First-principles data

HSE run on AlB2-type YB2 finished: average DOS within approximately ±0.4 eV of the Fermi level = 0.239 states/eV per atom
HSE run on SrAu4ZnIn, film with its surfaces parallel to the (100) planes, t ≈ 7 Å, outermost Au atoms replaced with Cu finished: computed band gap = 0.0 eV
HSE run on ordered Cd0.25Zn0.75O (Pm) finished: computed width of the largest electronic gap close to E_F = 1.907 eV, computed E_LUMO − E_HOMO = 1.907 eV [observed: Cd0.25Zn0.75O (alloy, P63mc): band gap 2.46 eV (film, near-band-edge luminescence)]
BEEF-vdW run on ScNbGe, film with its surfaces parallel to the (001) planes, slab thickness of about 7 Å, indexed in the ordered cell, Sc atoms nearest the surface replaced with As finished: computed band gap = 0.0 eV
SCAN+rVV10 run on HgInTeI (P3m1) finished: mean atomic volume = 36 A^3/atom
HSE run on MgAu6Zn5 (Immm) (remark: doubtful: it includes the strain energy of another functional's geometry) finished: enthalpy of formation = -0.3 eV atom⁻¹
HSE run on NbRhSb (F-43m), (110) slab, 8.7 Å slab finished: net spin moment = 0.0 Bohr magnetons per atom
HSE run on In3Au3PdSn2 (P3m1) finished: average DOS within approximately ±0.4 eV of the Fermi level = 0.296 states/eV per atom
r²SCAN run on MoPtPd (Imm2), (110) surface, 11.2 Å film finished: avg. NN distance r_NN = 2.652 Å, film thickness (nucleus to nucleus) = 9.185 Å, minimum distance between any two atoms = 2.527 Å
HSE run on GdPdSn (P-62m) finished: average DOS within approximately ±0.4 eV of the Fermi level = 0.288 states/eV per atom, spin polarisation near the Fermi level = -0.95 %, maximum spin magnetic moment on a single atom = 7.132 Bohr magnetons
r2SCANh run on InTeI (C2/m), substitutional selenium impurity at the iodine site (Se_I), substituted fraction x = 1/12 finished: computed E_LUMO − E_HOMO = 1.058 eV, net spin magnetisation per cell = 1 Bohr magnetons, maximum spin magnetic moment on a single atom = 0.510 Bohr magnetons
GGA-PBEsol run on Rb5CuSb2 (rubidium copper antimonide) (R-3m), K-for-Rb substitution (next to 8 Rb and 6 Sb), 1/20 substitution finished: lattice parameter a = 6.121 Å, cell length c = 28.52 Å, average distance from the dopant site to its 14 nearest neighbors = 3.987 Å, relative change in volume per atom = -0.300 %